monoclinic LiAgIn2Po4 in Pc was studied in r2SCAN+rVV10, where its density equals 6.79 g cm⁻³, its energy above the lowest-energy combination of other phases equals 29 meV/atom and its cohesive energy of the solid equals 2.81 eV/atom.
Within DFT (r2SCAN), hexagonal Mn3Ir3Ge2B in P-62m is found to have a largest atomic magnetic moment of 3.81 μ_B, a μ_0M of 1.25 T, a modulus of the electron spin polarization P(E_F) of 9 % and an E(lowest non-FM order) − E(FM) of 104 meV per magnetic atom.
Within DFT (PBE), tetragonal ordered MgTe0.5Se0.5 in I-42d is found to have a cell volume per atom of 30.5 Å³/atom.
tetragonal TlBa2BrO3 in I4mm was studied in a learned potential, which relaxed it where DFT didn't, where its volume from machine-learning force field relaxation without DFT refinement equals 22.36 Å³/atom, its ΔE_f (MLIP-only relaxation) equals -2.108 eV/atom and its energy above the convex hull after relaxation with a machine-learned potential alone equals 89 meV/atom.
Within DFT (r2SCAN), orthorhombic GdHgSb2 in C2221 is found to have a magnetization M of 0.00 Bohr magnetons per atom.
Within r2SCAN+D4, monoclinic Hg5O4I2 in C2/m is found to have a formation enthalpy of -0.32 eV/atom.
Within r2SCAN+U, triclinic Rb3NiO2(O2)2 in P-1 is found to have a cell volume per atom of 19.8 Å³/atom.
orthorhombic Ho3Tl5 in Cmcm was studied in DFT (PBE), where its cell volume per atom equals 27.0 Å³/atom.
Within r2SCAN+rVV10, orthorhombic BaMg2P2 in Pnma is found to have a cell volume per atom of 24.1 Å³/atom.
Within r2SCAN+rVV10, cubic CdPo in F-43m is found to have a cell volume per atom of 37.7 Å³/atom. In the lab, CdPo (F-43m) shows a volume of 37.01 Å³/atom (diffraction).
La4ThP3S2 in I4/mmm was studied in PBEsol, Reuss's bound at 300 K, where its Reuss-averaged bulk modulus at 300 K (PBEsol) equals 88 GPa.
Within DFT (r2SCAN), Ni3Bi2S2 in I213 is found to have a density of 8.56 g cm⁻³, a cohesive energy of the solid of 3.81 eV/atom and a Fermi-level density of states of 0.238 per eV per atom. As measured, Ni3Bi2S2 (parkerite, Pmc21) has a density of 8.4 g/cm³.